TiCuZnIn (Pmmm)
functional: PBEsol
bulk elastic modulus: 116 GPa

vacancy-ordered double perovskite rubidium hexachloroplatinate
functional: rev-vdW-DF2
calculated lowest direct bandgap: 1.638 eV

Ni3Ag2AuIn6 (R-3, no. 148)
functional: r2SCAN
mass density: 8.921 g/cm^3
mean NN distance: 2.622 Å
a-axis lattice constant: 7.247 Å
unit-cell edge length c: 15.69 Å
mean Au–neighbor distance (8 nearest neighbors): 2.802 Å
mean Ag–neighbor distance (8 nearest neighbors): 2.809 Å

ScRhCu2 (P4/mmm, no. 123)
functional: PBEsol
bulk elastic modulus: 156 GPa

Na8SF6 (R-3, no. 148)
functional: PBEsol
remark: doubtful
hole effective mass mh* harmonically averaged over directions: 8.101 m_0

GaN (gallium nitride) (P4_2/mnm, no. 136)
functional: PBEsol
volume: 11.9 Å³/atom
experimental value: GaN (P63mc): volume = 11.52 Å³/atom (diffraction)

AgAlSe2 (silver aluminum selenide) (R-3m, no. 166)
functional: r2SCAN+D3(BJ)
heat of formation: -0.63 eV atom⁻¹

Ti4S2Se5Te (P3m1, no. 156)
functional: rVV10
elastic stiffness c33: 42.59 GPa
elastic stiffness c44: 12.30 GPa
νH: 0.252

CoS2 (cobalt disulfide) (Pnnm, no. 58)
functional: PBEsol
N(E) within ~0.2 eV of EF: 0.546 states/eV per atom
spin polarization around the Fermi energy: 28.20 %
largest local spin magnetic moment μ_spin: 0.775 μB
experimental value: CoS2 (phase not stated): ordered moment = 0.92 μB (single crystal, for Co, 1.8 K, polarized neutron scattering)

SrNiGe3 (I4mm, no. 107)
functional: PET-OMat-S (machine-learned potential)
remark: without LO-TO splitting
ω_max(Γ): 224 1/cm

NbFe2In (Fm-3m, no. 225), (110) biaxial strain, ε = +1%
functional: HSE06
mass density: 9.363 g/cm^3
mean NN distance: 2.624 Å
minimum first-shell distance around Nb: 2.623 Å
distance from Nb to its farthest first-shell neighbor: 2.657 Å
strain perpendicular to the (110) plane: -0.593 %

K6O2S (P-31m), at 6 GPa
functional: r2SCAN
volume: 22.7 Å³/atom

In4PNSb2 (Amm2)
functional: r2SCAN
remark: without LO-TO splitting
ω_max(Γ): 417 1/cm

Pb3Si11 (I-4m2, no. 119)
functional: PBEsol
bulk elastic modulus: 71 GPa

BaMg2Cu2 (I4/mmm, no. 139), ε_[001] = -0.75%, uniaxial
functional: LDA
N(E) within ~0.2 eV of EF: 0.563 states/eV per atom
energy relative to the unstrained structure: 0.192 meV/atom
stress along the uniaxial loading direction (positive for tension): -0.251 GPa

Hf4ZnGaC2 (P-6m2, no. 187)
functional: SOGGA11
N(E) within ~0.2 eV of EF: 0.457 states/eV per atom

MnP2 (manganese diphosphide) (P6/mmm, no. 191)
functional: vdW-DF
remark: not the ground state; doubtful: it includes the strain energy of another functional's geometry
heat of formation: 0.52 eV atom⁻¹

Sr2PtSe (P4/mmm)
functional: GLLB-SC
conduction-band effective mass: 0.26 m_0

Al2In2PAsSb2 (Fmm2), +2% uniaxial strain along [100]
functional: HSEsol
lowest zone-center optical phonon frequency (negative if imaginary): 64.97 1/cm

NaBrF2 (P63/mmc)
functional: GW (G₀W₀@r2SCAN)
calculated lowest direct bandgap: 5.615 eV

La2TaNb3Ir4 (C222, no. 21)
functional: MACE-MPA-0 (machine-learned potential)
isotropic shear modulus μ (Hill approximation): 45.08 GPa
E_Hill: 121.7 GPa
highest Γ-point phonon frequency of the simulation cell: 225.1 1/cm
mixing energy relative to LaTa2Ir2 and LaNb2Ir2 in the I4/mmm structure: 0.319 meV/atom
νH: 0.349
polycrystalline P-wave velocity: 4.082 km/s

PtPd (Pmmn)
functional: r2SCAN
volume: 15.1 Å³/atom

NbRh3 (Pm-3m, no. 221), (110) biaxial strain, ε = -3%
functional: r2SCAN
volume: 13.9 Å³/atom
experimental value: unstrained NbRh3 (Pm-3m): volume = 14.34 Å³/atom (diffraction)

Zr3MoPd2Si3 (Amm2)
functional: r2SCAN
heat of formation: -0.92 eV atom⁻¹

Pb3CdSnS5 (R3m, no. 160)
functional: PET-OMat-S (machine-learned potential)
isotropic shear modulus μ (Hill approximation): 20.37 GPa
E_Hill: 54.47 GPa
elastic stiffness c11: 76.49 GPa
elastic stiffness c12: 43.91 GPa
elastic stiffness c13: 44.68 GPa
elastic stiffness c33: 82.28 GPa

CsNO2 (Cm)
functional: r2SCAN
volume: 24.0 Å³/atom

In2Ga3P3TeSe2 (Pmm2)
functional: HISS
mixing energy relative to In2Ga3P3Se3 and In2Ga3P3Te3 in the Pmm2 structure: -8.823 meV/atom

SnHg2ZnTe4 (P3m1, no. 156)
functional: v2-sregTM
calculated Eg: 0.23 eV

rock-salt strontium oxide, ε_[111] = -1.6%, uniaxial
functional: r2SCAN+D4
calculated lowest direct bandgap: 3.845 eV
experimental value: unstrained SrO (NaCl structure, Fm-3m): smallest direct gap = 5.79 eV (2 K, at X)

zinc-blende cadmium sulfide, ε_[110] = +2%, uniaxial
functional: Stillinger-Weber (force field)
energy relative to the unstrained structure: 3.149 meV/atom
stress along the uniaxial loading direction (positive for tension): 2.016 GPa

Hf4Mo (R-3m)
functional: PBEsol
remark: without LO-TO splitting
ω_max(Γ): 192 1/cm

marcasite-type ruthenium diantimonide (Pnnm, no. 58)
functional: r2SCAN
mass density: 8.869 g/cm^3
mean NN distance: 2.645 Å
a-axis lattice constant: 5.979 Å
b lattice parameter: 6.714 Å
unit-cell edge length c: 3.214 Å
mean distance between the ruthenium site and the 6 closest atoms: 2.656 Å
experimental value: density = 9.063 g/cm³ (loellingite, 298 K), a = 5.951, b = 6.674, c = 3.179 Å (diffraction, on the paper's own axes)